Calculations on HfPbO₃ in P4mm with DFT-PBE yield a computed band gap of 2.24 eV. Experimentally, HfPbO3 (perovskite, Pbam) has a band gap of 3.4 eV (optical measurement). With r2SCAN+D4, we obtain for Mg4SSeTe2 in P4mm a computed band gap of 1.52 eV. With hybrid DFT (HSE06), we obtain for BaSnAsI in Pmm2 (remark: doubtful: the step to a band edge, which was taken from another method's bands, may not hold here) a computed band gap of 0.41 eV. With GW (G0W0 from PBE), we obtain for PtTiSi in F-43m a computed band gap of 1.28 eV. Calculations on SnGe3 in Pmn21 with DFT-PBEsol yield a computed band gap of 0.00 eV. With DFT-PBE, we obtain for MgAg₂Sc in Fm-3m a computed band gap of 0.00 eV. Calculations on rutile SnO₂ in P4₂/mnm with GW (G0W0 from LDA) yield a computed band gap of 2.75 eV. In experiments on it, the band gap is 3.5 eV (n-type electrode). Calculations on NbTaCN in P3m1 (2:2 superlattice) with PBE+SOC yield a computed band gap of 0.00 eV.